Within DFT (r2SCAN), LaGdAl2O6 (space group R32) is found to have a largest atomic moment of 6.88 μB, a magnetisation of 0.77 T and a lead of parallel spins over the best other order of 0.0 meV per magnetic atom. Within r2SCAN+U, chromium tribromide (CrBr$_{3}$) (space group Pm$\bar{3}$m) is found to have a largest atomic moment of 3.09 μB, a magnetisation of 0.00 T, a size of the spin polarisation at Fermi level of 0.0 % and a lead of parallel spins over the best other order of -20.6 meV per magnetic atom. When CrBr3 (R-3) is measured, the saturation magnetisation is 0.339 T (0 K). When CrBr3 (rhombohedral BiI3 type, R-3) is measured, the ordered moment is 2.83 μB (for Cr, polarized neutron diffraction). Within DFT (PBE), Ca3La2Ir3O12 (space group P-62m) is found to have a largest atomic moment of 0.42 μB, a magnetisation of 0.03 T, a size of the spin polarisation at Fermi level of 4 % and a lead of parallel spins over the best other order of -2.2 meV per magnetic atom. Within DFT (r2SCAN), Y$_{2}$Ta$_{2}$Co$_{15}$ (space group R$\bar{3}$m) is found to have a largest atomic moment of 1.85 μB, a magnetisation of 1.06 T, a size of the spin polarisation at Fermi level of 44 % and a lead of parallel spins over the best other order of 87 meV per magnetic atom. Within r2SCAN+rVV10, Th$_{4}$SnI$_{4}$ (space group Ibam) is found to have a largest atomic moment of 0.05 μB, a magnetisation of 0.01 T and a size of the spin polarisation at Fermi level of 16 %. MgV$_{2}$O$_{4}$ (space group Imma) was studied in r2SCAN+U, where its largest atomic moment equals 1.50 μB, its magnetisation equals 0.00 T and its lead of parallel spins over the best other order equals -8 meV per magnetic atom. Experiment gives MgV2O4 (tetragonally distorted spinel, I-4m2) an ordered moment of 0.47 μB (for V, neutron diffraction). Within DFT (r2SCAN), ThCr2Si2-type TlCo2S2 (space group I4/mmm) is found to have a largest atomic moment of 2.17 μB, a magnetisation of 0.00 T, a size of the spin polarisation at Fermi level of 0.0 % and a lead of parallel spins over the best other order of -7.7 meV per magnetic atom. Experimentally, it has an ordered moment of 0.82 μB (for Co, saturated moment per Co) and a net moment of 0.328 μB/atom (from the saturation magnetisation). Within r2SCAN+U, manganese(III) oxide (Mn$_{2}$O$_{3}$) (space group C2/c) is found to have a largest atomic moment of 3.29 μB, a magnetisation of 0.00 T and a lead of parallel spins over the best other order of -15 meV per magnetic atom. Experimentally, Mn2O3 (Pbca) has an ordered moment of 3.3 μB (for Mn, 2 K, neutron powder diffraction). Within r2SCAN+U, LaNiAcO4 (space group I4mm) is found to have a largest atomic moment of 1.60 μB, a magnetisation of 0.00 T and a lead of parallel spins over the best other order of -123 meV per magnetic atom. Within DFT (PBE), AgMnO$_{2}$ (space group C2/m) is found to have a largest atomic moment of 3.09 μB, a magnetisation of 0.00 T and a lead of parallel spins over the best other order of -89 meV per magnetic atom. hexagonal gadolinium chloride was studied in r2SCAN+rVV10 (remark: the magnetic order is undecided), where its largest atomic moment equals 6.98 μB, its magnetisation equals 0.85 T and its lead of parallel spins over the best other order equals 0.0 meV per magnetic atom. Experimentally, it has a saturation magnetisation of 0.845 T (maximum (low-temperature limit) value). iron oxyhydroxide (FeO(OH)) (space group Cc) was studied in r2SCAN+U, where its largest atomic moment equals 3.67 μB, its magnetisation equals 0.00 T and its lead of parallel spins over the best other order equals -287.7 meV per magnetic atom. As measured, FeO(OH) (Pnma) has an ordered moment of 3.64 μB (for Fe, at 65 K, by neutron diffraction, on a powder). As measured, FeO(OH) (goethite, Pnma) has a saturation magnetisation of 0.0025 T (weak moment from uncompensated spins at vacancies). Within r2SCAN+U, Mg$_{4}$Ni$_{2}$SiO$_{8}$ (space group I4/mmm) is found to have a largest atomic moment of 1.65 μB, a magnetisation of 0.00 T and a lead of parallel spins over the best other order of -116.5 meV per magnetic atom. MnNb$_{3}$S$_{6}$ (space group P6$_{3}$22) was studied in r2SCAN+rVV10, where its largest atomic moment equals 4.07 μB, its magnetisation equals 0.27 T, its size of the spin polarisation at Fermi level equals 60 % and its lead of parallel spins over the best other order equals 17 meV per magnetic atom. ferrous phosphate (Fe$_{3}$(PO$_{4}$)$_{2}$) (space group P2$_{1}$/c) was studied in r2SCAN+U, where its largest atomic moment equals 3.45 μB, its magnetisation equals 0.00 T and its lead of parallel spins over the best other order equals -6 meV per magnetic atom. Cs$_{3}$Ag$_{2}$O$_{4}$ (space group Cmcm) was studied in r2SCAN+rVV10, where its largest atomic moment equals 0.37 μB, its magnetisation equals 0.00 T and its lead of parallel spins over the best other order equals -12 meV per magnetic atom. GdBrCl (space group P3m1) was studied in r2SCAN+rVV10, where its largest atomic moment equals 7.30 μB, its magnetisation equals 1.12 T and its lead of parallel spins over the best other order equals 0.0 meV per magnetic atom. Within r2SCAN+U, Ba$_{4}$ZnTiOs$_{2}$O$_{12}$ (space group R$\bar{3}$m) is found to have a largest atomic moment of 1.23 μB, a magnetisation of 0.00 T and a lead of parallel spins over the best other order of -72 meV per magnetic atom. Within r2SCAN+U, NaSrTiRuO6 (space group P-1) is found to have a largest atomic moment of 1.42 μB, a magnetisation of 0.00 T and a lead of parallel spins over the best other order of -124 meV per magnetic atom. LiGdTi$_{2}$O$_{6}$ (space group P2$_{1}$/m) was studied in r2SCAN+U (remark: the magnetic order is undecided), where its largest atomic moment equals 6.87 μB, its magnetisation equals 0.00 T and its lead of parallel spins over the best other order equals 0.0 meV per magnetic atom. Within r2SCAN+rVV10, CsNaMn$_{2}$P$_{2}$ (space group P4mm) is found to have a largest atomic moment of 3.77 μB, a magnetisation of 0.00 T and a lead of parallel spins over the best other order of -496 meV per magnetic atom. Li$_{3}$Ti$_{2}$VO$_{6}$ (space group C2/m) was studied in DFT (r2SCAN), where its largest atomic moment equals 1.80 μB, its magnetisation equals 0.00 T, its size of the spin polarisation at Fermi level equals 0.0 % and its lead of parallel spins over the best other order equals -99 meV per magnetic atom. Within DFT (r2SCAN), FeGa$_{3}$S$_{6}$ (space group P1) is found to have a largest atomic moment of 3.55 μB, a magnetisation of 0.00 T and a lead of parallel spins over the best other order of -34 meV per magnetic atom. Within r2SCAN+rVV10, SrCaCr$_{2}$O$_{4}$ (space group P4/mmm) is found to have a largest atomic moment of 2.64 μB, a magnetisation of 0.00 T and a lead of parallel spins over the best other order of -422 meV per magnetic atom. LiNi$_{3}$C (space group Pm$\bar{3}$m) was studied in DFT (r2SCAN) (remark: the magnetic order is undecided), where its largest atomic moment equals 0.27 μB, its magnetisation equals 0.20 T, its size of the spin polarisation at Fermi level equals 70 % and its lead of parallel spins over the best other order equals 3 meV per magnetic atom. Li$_{9}$V$_{15}$O$_{32}$ (space group P$\bar{1}$) was studied in r2SCAN+U (remark: the magnetic order is undecided), where its largest atomic moment equals 1.43 μB, its magnetisation equals 0.25 T and its lead of parallel spins over the best other order equals -2 meV per magnetic atom. Within DFT (r2SCAN), YMnRh (space group Imma) is found to have a largest atomic moment of 3.63 μB, a magnetisation of 0.00 T, a size of the spin polarisation at Fermi level of 0.0 % and a lead of parallel spins over the best other order of -126 meV per magnetic atom. Sr$_{4}$Mn$_{3}$O$_{10}$ (space group Cmce) was studied in r2SCAN+U, where its largest atomic moment equals 2.53 μB, its magnetisation equals 0.00 T and its lead of parallel spins over the best other order equals -23 meV per magnetic atom. (H3O)CoF3 (space group R3c) was studied in DFT (r2SCAN), where its largest atomic moment equals 2.61 μB, its magnetisation equals 0.00 T and its lead of parallel spins over the best other order equals -49 meV per magnetic atom. Within DFT (PBE), KBa$_{2}$GdS$_{4}$ (space group I$\bar{4}$2m) is found to have a largest atomic moment of 6.91 μB, a magnetisation of 0.35 T and a lead of parallel spins over the best other order of 1 meV per magnetic atom. UC2Te (space group C2/m) was studied in DFT (r2SCAN), where its largest atomic moment equals 2.57 μB, its magnetisation equals 0.00 T and its size of the spin polarisation at Fermi level equals 0.0 %. CsVF$_{4}$ (space group P4/mbm) was studied in r2SCAN+U (remark: the magnetic order is undecided), where its largest atomic moment equals 1.52 μB, its magnetisation equals 0.24 T and its lead of parallel spins over the best other order equals 0.0 meV per magnetic atom.